crystal  symmetry  case  experiment  theory  remark  highest zone-center phonon [cm-1]
In4B2P3As3  P3m1  at 4 GPa  -  PBEsol  without LO-TO splitting  739
ZnSnPAs  R3m  -  -  r2SCAN  without LO-TO splitting  331
Pd₃Zn  Pm3̄m  (001) plane strained biaxially by -0.75%  -  PET-OMAD-S (machine-learned potential)  without LO-TO splitting  230
Ba₂AlTaO₆  Fm3̄m  pressurized to 5 GPa  -  PBEsol  without LO-TO splitting  812
Ti₃Cu₂  I4/mmm  pressurized to 2 GPa  -  PBEsol  without LO-TO splitting  306
ZrAuGa2  P4/mmm  -  -  HSE06  without LO-TO splitting  224
ordered RbLi₂P₀.₅Sb₀.₅  Pmm2  with the lattice vectors of Cs₂Li₄PSb  -  PBEsol  without LO-TO splitting  434
ordered Ba₀.₅Sr₀.₅SnN₂  I4̄  +1% [110] uniaxial strain, lateral dimensions fixed  -  r2SCAN  without LO-TO splitting  667
CaY₂InS  P4/mmm  with the lattice vectors of CaLa₂InS  -  HSE06  without LO-TO splitting  394
RbCaIrH6  F-43m  -  -  HSE06  without LO-TO splitting  2044
D022 TaNi3  I4/mmm  -  -  r2SCAN  without LO-TO splitting  254
In4P3Sb  Amm2  -0.75% biaxial strain in the (100) plane  -  r2SCAN  without LO-TO splitting  314
NaLuSe2  R-3m  -  -  r2SCAN  without LO-TO splitting  190
Hf₃TaC₂N₂  Cmmm  -  -  PET-OMat-S (machine-learned potential)  without LO-TO splitting  677
LaNiZnGa₂  I4̄m2  -  -  MACE-MPA-0 (machine-learned potential)  without LO-TO splitting  192
ordered BaSn₀.₅Ge₀.₅  Amm2  (001)-plane biaxial strain: +2.25%, cell clamped out of plane  -  MACE-MPA-0 (machine-learned potential)  without LO-TO splitting  134
Cl  P21/c  at 1.5 GPa  Cl (Cmce) at ambient pressure: highest zone-centre phonon 539 cm⁻¹ (Raman spectroscopy)  rVV10  without LO-TO splitting  415
α-AgGaO₂  -  strained +4.5% in shear between [112̄0] and [0001]  unstrained AgGaO2 (3-layer polytype, R-3m): highest zone-centre phonon 674 cm⁻¹ (powder, Raman)  LDA  without LO-TO splitting  674
B₅N₂As₂Sb  R3m  -  -  MACE-MPA-0 (machine-learned potential)  without LO-TO splitting  932
B₄PAsSb₂  Amm2  (010) plane strained biaxially by +0.75%  -  PBEsol  without LO-TO splitting  686
Ru4GeSi3  R3  -  -  PET-OMat-S (machine-learned potential)  without LO-TO splitting  420
Sr2LaNbO6  I4/m  -  -  PBEsol  without LO-TO splitting  772
Sb₃AlNAs₃  Cm  (001) plane strained biaxially by +3%  -  PBEsol  without LO-TO splitting  660
BaAu₂PbTe₄  I222  with the lattice vectors of BaAu₂GeTe₄  -  PET-MAD-S 1.6 (machine-learned potential)  doubtful: it relaxed to a cell whose proportions differ from the given one's by over 8%; without LO-TO splitting  178
ordered TiSi₀.₅Ge₀.₅O₄  I4̄m2  -  -  PBEsol  without LO-TO splitting  969
ScHf3Ta2  P-62m  -  -  MACE-MPA-0 (machine-learned potential)  without LO-TO splitting  142
LiZnSH  R-3m  -  -  PBEsol  without LO-TO splitting  1646
ZrMo₂O₈  C2/c  -1.6% axial strain in the [010] direction  -  PBEsol  without LO-TO splitting  1000
WAlO₄  Cmmm  (001) plane strained biaxially by -2%  -  r2SCAN  without LO-TO splitting  938
CsHF  C2/m  -  -  PBEsol+D4  without LO-TO splitting  3959
Hf₂RuCu  Fm3̄m  +1.6% axial strain in the [110] direction  -  PBEsol  without LO-TO splitting  164
Ta₆O  C2/m  (001) plane strained biaxially by -2.4%  -  PBEsol  without LO-TO splitting  660